Computed values

## rock-salt yttrium nitride (Fm3̄m), +3% axial strain in the [001] direction
PET-OMAD-S (machine-learned potential) results
V/N: 14.6 A^3/atom
experiment: unstrained YN (Fm-3m): volume = 14.50 Å³/atom (diffraction)

## Ga6N3PAs2 (P31m)
PBEsol results
V/N: 16.2 A^3/atom

## SrZn₂P₂ (P3̄m1), pressure: 3 GPa
vdW-DF-C09 results
V/N: 19.5 A^3/atom

## alpha-vanadium pentoxide (Pmmn), (001) plane strained biaxially by -1%
r2SCAN results
V/N: 12.8 A^3/atom
experiment: unstrained V2O5 (Pmmn): volume = 12.65 Å³/atom (diffraction)

## Si7C (P-4m2)
HSE06 results
V/N: 17.2 A^3/atom

## Hf₂AlC (R3̄m)
WC results
V/N: 16.3 A^3/atom

## AgAuN4Te2 (P-1), -0.75% uniaxial strain along [010]
HSE06+D3 results
V/N: 28.0 A^3/atom

## Br3F (Cmc21), at 2 GPa
LDA results
V/N: 22.0 A^3/atom

## ZrPtGe (P6₃mc)
LDA results
V/N: 17.2 A^3/atom
experiment: ZrPtGe (Pnma): volume = 16.91 Å³/atom (295 K, diffraction)

## BaCaAs2 (P-6m2)
BEEF-vdW results
V/N: 32.4 A^3/atom

## CuAuSn (I4/mmm)
r2SCAN+SOC results
V/N: 18.0 A^3/atom

## Hf₂PtSi₂ (Immm)
vdW-DF2 results
V/N: 17.6 A^3/atom

## ZnPt₂In (Pmm2), (010) plane strained biaxially by +1%
HSE12 results
V/N: 16.2 A^3/atom

## MnFe2Rh (I4/mmm)
MACE-MPA-0 (machine-learned potential) results
V/N: 12.6 A^3/atom

## MgCdSe₂ (P4̄m2)
r2SCAN results
V/N: 27.5 A^3/atom

## chalcopyrite CuBSe₂ (I4̄2d)
r2SCAN results
V/N: 16.9 A^3/atom

## Na₅LiCl₃Br₃ (P1)
PBEsol results
V/N: 30.1 A^3/atom

## SnCl3 (C2/m)
LDA results
V/N: 30.7 A^3/atom

## Be₄TeO₃ (Amm2)
r2SCAN results
V/N: 10.5 A^3/atom

## zirconium monophosphide (ZrP) (Fm3̄m)
PBEsol results
V/N: 17.9 A^3/atom
experiment: volume = 18.30 Å³/atom (diffraction)

## K₂Ca₂I₅Br (P1)
r2SCAN results
V/N: 43.8 A^3/atom

## GaAl₂NP₂ (Imm2), pressure: 3 GPa
vdW-DF2 results
V/N: 17.4 A^3/atom

## SrCoO6Br (P312)
PBEsol+U results
V/N: 12.6 A^3/atom

## MgYPdGa (F4̄3m)
r2SCAN+D3(BJ) results
V/N: 19.1 A^3/atom